Calculated properties

| compound | symmetry | theory | mean atomic volume [Å³ per atom] | experiment |
|---|---|---|---|---|
| In3B4 | C2/m, No. 12 | r2SCAN | 16.5 | - |
| Ni6AlSi | P4/mmm, No. 123 | r2SCAN | 10.7 | - |
| ZnTa2N4 | P6_3mc, No. 186 | r2SCAN | 11.7 | - |
| MgHfAl | P-6 | r2SCAN | 19.9 | - |
| Fe5In3O12 | P6_3/mmc, No. 194 | r2SCAN+U | 11.5 | - |
| Sn2MoO7 | P2_1/c, No. 14 | r2SCAN+rVV10 | 12.2 | - |
| KCu2Cl4F | P-1 | r2SCAN | 22.7 | - |
| K16LiMgV8Mn6H48 | Fm-3m, No. 225 | r2SCAN+rVV10 | 11.9 | - |
| SmCoSi | P4/nmm, No. 129 | r2SCAN | 18.4 | - |
| In2Te3 | P61 | r2SCAN+rVV10 | 36.0 | In2Te3 (F-43m): volume = 35.18 Å³/atom (diffraction) |
| Al2HfS5 | P6_3mc, No. 186 | r2SCAN+rVV10 | 20.6 | - |
| Ni11IrTa6Te12 | Cm, No. 8 | r2SCAN+rVV10 | 20.0 | - |
| ZrNbWN5 | Pmmn, No. 59 | r2SCAN | 13.1 | - |
| Zr(CN2)2 | Pnnm, No. 58 | r2SCAN+rVV10 | 14.6 | - |
| TiGeMoO6 | P4_2nm, No. 102 | r2SCAN+U | 10.4 | - |
| WCu3As4 | P2/m | r2SCAN+rVV10 | 16.3 | - |
| SrCaThPo4 | P2/m, No. 10 | r2SCAN | 42.0 | - |
| RuNb2O5 | Cm | r2SCAN | 14.0 | - |
| scheelite-type HoCrO4 | - | r2SCAN+U | 11.5 | volume = 11.74 Å³/atom (diffraction) |
| CdSiN2 | Pna2_1, No. 33 | HSE06 | 11.8 | - |
| MgCuZn3 | P3_1, No. 144 | r2SCAN | 14.6 | - |
| Mo3BN5 | P-1, No. 2 | r2SCAN | 10.1 | - |
| MnFe2IrO6 | R3, No. 146 | r2SCAN+U | 10.5 | - |
| GeW2S6 | C2 | r2SCAN+rVV10 | 20.2 | - |